CeAsO4 (P21/c): calculated and measured properties

Volume: calculated: r2SCAN+U 13.64 Å³/atom | expt.: 13.64 Å³/atom (293 K, diffraction)